First-principles data

Crystal & Space group & Case & observed & Functional & Remark & Result \\
\hline
Cu₂RhSe₄ & P2/m, monoclinic & - & - & HISS & - & DOS within ~0.4 eV of E_F 0.330 states/eV per atom \\
ordered HfS₁.₅Se₀.₅ & Pm, monoclinic & two-dimensional structure, 1 ML & - & optB88-vdW & doubtful & electron affinity (EA) 5.29 eV \\
CaZnGe & P6̄m2, hexagonal & (112̄0) slab, film thickness 4.2 Å & - & PBEsol & - & mean NN distance 2.589 Å; slab thickness d between the centres of the outermost atoms 2.139 Å; shortest interatomic distance d_min 2.392 Å \\
PdNi₅ & P6̄m2, hexagonal & (112̄0) slab, film thickness 5.1 Å & - & HISS & doubtful: it includes the strain energy of another functional's geometry & surface energy per unit area 1.07 J m⁻² \\
demicheleite-(Cl) (BiSCl) & - & - & formation enthalpy = -208 kJ/mol (give or take 0.023, at 298 K, from decomposition pressures) & PET-OMat-S+D3(BJ) (machine-learned potential) & - & ΔE_f -0.86 eV atom⁻¹ \\
Cs₂InCl₅ & I4mm, tetragonal & Ga incorporated on the In sublattice (GaIn), 1 out of 4 & - & GW (G₀W₀@PBEsol) & - & calculated width of the largest electronic gap close to E_F 5.977 eV; calculated electronic gap between occupied and empty levels 5.977 eV \\
ordered TaW₁.₅Mo₀.₅N₃ & P3m1, trigonal & - & - & OFR2 & - & DOS within ~0.4 eV of E_F 0.621 states/eV per atom \\
ordered BaAs₂.₅P₀.₅ & Cm, monoclinic & - & - & r2SCAN & - & ΔE_f -0.78 eV atom⁻¹ \\
TiAl5 & C2/m & (010) surface, 4.3 Å film & - & PBEsol & - & work function Φ 4.17 eV \\
Ti₂CoIn & C2/m, monoclinic & (100) slab, film thickness 6.2 Å & - & PBEsol & - & work function Φ 3.16 eV \\
Pd3PtCu2Al2 & Fmm2 & - & - & r2SCAN & - & bulk modulus B 184 GPa \\
Li₂B₂S₅ & Cmcm, orthorhombic & C incorporated on the B sublattice (CB), 1 out of 8 & - & PET-OMat-S (machine-learned potential) & - & ΔE_sub 2.78 eV \\